DFT results

PbSi5C6 [P3m1], +1.6% biaxial strain in the (10-10) plane by PET-MAD-S 1.6 (machine-learned potential) => average volume per atom 11.9 Å3/atom
InGaNAs [R3m] by DFT-PBE => average volume per atom 19.6 Å3/atom
SnWSe₄ [P2/m] by rev-vdW-DF2 => average volume per atom 24.0 Å3/atom
VSn₃S₆Se₂ [P2/m], (001) in-plane biaxial strain of +0.8% by PBE+D3(BJ) => average volume per atom 22.1 Å3/atom
AgCuAl₂ [P2/m] by DFT (r2SCAN) => average volume per atom 14.9 Å3/atom
wurtzite ZnO, ε_[11̄00] = +0.8%, uniaxial by PBE+U => average volume per atom 11.7 Å3/atom; vs measured: unstrained ZnO (P63mc): volume = 11.90 Å³/atom (298 K, diffraction)
Ge₂SiC [P4̄m2], (100) in-plane biaxial strain of +1% by PET-MAD-S 1.6 (machine-learned potential) => average volume per atom 16.6 Å3/atom
HfZr₂Ti₃N₆ [C2/m], (001) in-plane biaxial strain of -0.5% by DFT (r2SCAN) => average volume per atom 10.8 Å3/atom
Zr₅C₂N₃ [R3̄m] by DFT (r2SCAN) => average volume per atom 12.5 Å3/atom
GaAlSb2 [R3m] by r2SCAN+rVV10 => average volume per atom 29.0 Å3/atom
SnO₂ [P3₂21] by PET-MAD-S 1.6 (machine-learned potential) => average volume per atom 16.8 Å3/atom; vs measured: SnO2 (P42/mnm): volume = 11.97 Å³/atom (diffraction)
ordered W₀.₂₅Mo₀.₇₅S₂ [P6̄m2] by rev-vdW-DF2 => average volume per atom 17.9 Å3/atom
AlB₅As₆ [P6̄m2] by PBE+D3(BJ) => average volume per atom 19.0 Å3/atom
WSSe [P3̄m1] by GFN1-xTB (tight binding) => average volume per atom 17.9 Å3/atom
matlockite-type BaFI [P4/nmm], -0.8% uniaxial strain along [100] by CHGNet 0.3.0 (machine-learned potential) => average volume per atom 30.7 Å3/atom; vs measured: unstrained BaFI (P4/nmm): volume = 28.74 Å³/atom (diffraction)
Rb₅AgTe₃ [P6̄2m] by DFT-PBEsol => average volume per atom 47.3 Å3/atom